{"formula": "trigonal LiScSe2", "sg": "P-3m1, trigonal", "xc": "rSCAN", "electron effective mass m* [m_e]": 0.65}
{"formula": "β-GaS", "xc": "GW (G0W0@HSE06)", "calculated minimum direct band gap [eV]": 3.435, "experiment": "smallest direct gap 3.05 eV"}